Computed values

According to PBE, a B atom occupying a C lattice site (next to 3 Nb and 3 Ta) in hafnium tantalum niobium carbide HfTa₂Nb₂C₅ in Cm (1/15 substitution) has an electronic DOS in a window of about ±0.4 eV centered on the Fermi energy of 0.305 states/eV per atom.
As measured, LaCo2P2 (I4/mmm) has an ordered moment of 0.46 μB (single crystal, for Co, 2 K, spontaneous magnetisation per Co). According to vdW-DF-cx, ThCr2Si2-type LaCo₂P₂ in I4/mmm has an electronic DOS in a window of about ±0.4 eV centered on the Fermi energy of 0.789 states/eV per atom, a spin polarisation near the Fermi level of 13.68 % and a max. atomic spin moment m_s of 0.361 Bohr magnetons.
At the PBEsol level, Eu₃Zn₆AsP₅ in P31m (remark: doubtful) shows an electronic DOS in a window of about ±0.4 eV centered on the Fermi energy of 0.540 states/eV per atom and a spin polarisation near the Fermi level of 75.19 %.
According to PBEsol, a Cr atom occupying a W lattice site (site 1 of 2) in WSiC₂ in P3m1 (1/8 substitution) has an electronic DOS in a window of about ±0.4 eV centered on the Fermi energy of 0.346 states/eV per atom, a spin polarisation near the Fermi level of 3.42 %, a net spin magnetisation per cell of 1.256 Bohr magnetons and a max. atomic spin moment m_s of 0.957 Bohr magnetons.
At the LDA level, Hf substituting for V in TaV2 in I41/amd (under -1.5% of biaxial strain in the (001) plane, 25% Hf) (remark: doubtful: the average over energy may be far from the value at the Fermi level itself, and can even change the other way) shows an electronic DOS in a window of about ±0.4 eV centered on the Fermi energy of 1.124 states/eV per atom.
According to optB88-vdW, Ti₃HfCN₃ in R3m has an electronic DOS in a window of about ±0.4 eV centered on the Fermi energy of 0.365 states/eV per atom.
According to optB86b-vdW, W3MoTe7Se in Pm has an electronic DOS in a window of about ±0.4 eV centered on the Fermi energy of 0.305 states/eV per atom.
According to LDA, the barium germanide BaGe in Cmcm has an electronic DOS in a window of about ±0.4 eV centered on the Fermi energy of 0.433 states/eV per atom.
At the WC level, an Al atom occupying a Zn lattice site in intermetallic Pt₆ZnSn in P4/mmm (1/4 substitution) shows an electronic DOS in a window of about ±0.4 eV centered on the Fermi energy of 0.606 states/eV per atom.
According to PBEsol, a 2D sheet of Ni₂Ga₂S₄Br₃Cl has an electronic DOS in a window of about ±0.4 eV centered on the Fermi energy of 0.410 states/eV per atom, a max. atomic spin moment m_s of 0.056 Bohr magnetons and an alloy formation energy referenced to the corresponding NiGaS₂Br₂ and NiGaS₂Cl₂ sheets of 5.071 meV/atom.
At the PBEsol level, CsLaSi4 in C2221 shows an electronic DOS in a window of about ±0.4 eV centered on the Fermi energy of 0.331 states/eV per atom.
According to WC, the hafnium titanium carbide Hf₂TiC₃ in P3̄m1 has an electronic DOS in a window of about ±0.4 eV centered on the Fermi energy of 0.153 states/eV per atom.
At the r²SCAN level, the manganese titanium phosphide MnTiP₂ in P3̄m1 shows an electronic DOS in a window of about ±0.4 eV centered on the Fermi energy of 0.464 states/eV per atom, a spin polarisation near the Fermi level of 4.47 % and a max. atomic spin moment m_s of 3.540 Bohr magnetons.
According to PBEsol, a neutral Li vacancy in LiPd2Sb in Fm-3m (32-atom cell) has an electronic DOS in a window of about ±0.4 eV centered on the Fermi energy of 0.456 states/eV per atom.
At the SCAN level, a Hf atom occupying a Ta lattice site in tantalum silicide TaSi₂ in P3₁12 (1/9 substitution) shows an electronic DOS in a window of about ±0.4 eV centered on the Fermi energy of 0.271 states/eV per atom.
At the PBE+D3(BJ) level, a neutral vacant Se site (next to 3 V) in vanadium niobium selenide VNbSe₄ in P6̄m2 (supercell size: 24 atoms) shows an electronic DOS in a window of about ±0.4 eV centered on the Fermi energy of 0.631 states/eV per atom, a net spin magnetisation per cell of 0.008 Bohr magnetons and a max. atomic spin moment m_s of 0.001 Bohr magnetons.
At the AM05 level, a neutral vacant Si site (next to 3 C) in CSi₃ in P3m1 (supercell size: 36 atoms) shows an electronic DOS in a window of about ±0.4 eV centered on the Fermi energy of 0.147 states/eV per atom.
According to LDA, Ta substituting for Ti in rock-salt TiN in Fm-3m (1 in 16) has an electronic DOS in a window of about ±0.4 eV centered on the Fermi energy of 0.407 states/eV per atom.
According to PBE, CuBr2 in C2/m (under -0.8% of biaxial strain in the (001) plane) has an electronic DOS in a window of about ±0.4 eV centered on the Fermi energy of 0.616 states/eV per atom.
According to rVV10, a neutral native Te interstitial in Hf₄TaS₆Te₄ in P3̄m1 (supercell size: 45 atoms) has an electronic DOS in a window of about ±0.4 eV centered on the Fermi energy of 0.444 states/eV per atom.
At the RPBE level, Ni substituting for Pd (13-fold site) in IrCoPd2As2 in Pmn21 (12.5% Ni) shows an electronic DOS in a window of about ±0.4 eV centered on the Fermi energy of 0.466 states/eV per atom.
At the PBEsol level, Al substituting for Cd (site 3 of 3) in Th8Cd3Cu in P422 (1 in 6) shows an electronic DOS in a window of about ±0.4 eV centered on the Fermi energy of 1.179 states/eV per atom.
According to rev-vdW-DF2, a Cl atom occupying a S lattice site in Nb₂CS₂ in R3̄m (1/14 substitution) has an electronic DOS in a window of about ±0.4 eV centered on the Fermi energy of 0.309 states/eV per atom.
At the PBEsol level, a neutral vacant Rh site in intermetallic TaRhCo₂ in P4/mmm (supercell size: 32 atoms) shows an electronic DOS in a window of about ±0.4 eV centered on the Fermi energy of 0.987 states/eV per atom.